Computed values

* double perovskite NbInSr$_{2}$O$_{6}$ (P2$_{1}$/c, monoclinic): r2SCANh calculated VBM–CBM gap 5.1 eV
* K2TaNbSe6 (Cm): r2SCAN meta-GGA calculated VBM–CBM gap 0.0 eV
* ZnRb$_{2}$SiS$_{4}$ (I$\bar{4}$, tetragonal): HSE06 hybrid DFT calculated VBM–CBM gap 4.4 eV
* Rh$_{2}$NaSb$_{2}$ (I4/mmm, tetragonal): r2SCAN meta-GGA calculated VBM–CBM gap 0.0 eV
* BiSn$_{3}$Cs$_{3}$ (R3m, rhombohedral): HSE06 hybrid DFT calculated VBM–CBM gap 1.3 eV
* Tl$_{5}$Se$_{2}$I (I4/mcm, tetragonal): HSE06+D3 calculated VBM–CBM gap 0.9 eV
* diyttrium carbide (Fd$\bar{3}$m, cubic): r2SCAN+rVV10 calculated VBM–CBM gap 0.0 eV [experiment: Y2C (R-3m): band gap 0 eV (metallic, no gap)]
* ZnPdYb (Pnma, orthorhombic): r2SCAN meta-GGA calculated VBM–CBM gap 0.0 eV
* Na$_{2}$K$_{3}$Se$_{4}$I (R3m, rhombohedral): r2SCAN+rVV10 calculated VBM–CBM gap 1.2 eV
* TaBaLiSe$_{4}$ (I$\bar{4}$, tetragonal): DD-r2SCANH with spin-orbit coupling calculated VBM–CBM gap 2.9 eV
* Pb$_{2}$TlCsF$_{6}$ (R3, rhombohedral): r2SCAN+rVV10 calculated VBM–CBM gap 4.1 eV
* CoRb$_{2}$F$_{6}$ (Fm$\bar{3}$m, cubic): r2SCAN+U calculated VBM–CBM gap 2.4 eV
* half-Heusler MgLiAs: HSEsol calculated VBM–CBM gap 1.9 eV
* CuLiSe (P4/nmm, tetragonal): HSE06 hybrid DFT calculated VBM–CBM gap 1.8 eV
* Li2FeF4 (P41): r2SCAN+U calculated VBM–CBM gap 3.5 eV
* CaSrSi$_{2}$N$_{4}$ (C2, monoclinic): HSE06 hybrid DFT calculated VBM–CBM gap 5.1 eV
* LuNaFr$_{2}$Cl$_{6}$ (Fm$\bar{3}$m, cubic): HSE06 hybrid DFT calculated VBM–CBM gap 6.7 eV
* C15 ZrZn2 (Fd-3m): DFT (PBE) calculated VBM–CBM gap 0.0 eV [experiment: band gap 0 eV (a metal, no gap)]
* WC-type zirconium monotelluride: r2SCAN+rVV10 calculated VBM–CBM gap 0.0 eV
* VFeMnO$_{6}$ (P$\bar{4}$2$_{1}$m, tetragonal): r2SCAN+U calculated VBM–CBM gap 0.7 eV
* Ba2PtO2 (I4/mmm): HSE06 hybrid DFT calculated VBM–CBM gap 1.6 eV
* RbAlF4 (P4/mbm): r2SCAN0 calculated VBM–CBM gap 11.0 eV
* AuKI$_{3}$ (P2$_{1}$/c, monoclinic): HSE06 hybrid DFT calculated VBM–CBM gap 0.9 eV
* PaAlBa$_{2}$O$_{6}$ (Fm$\bar{3}$m, cubic): HSE06 hybrid DFT calculated VBM–CBM gap 5.1 eV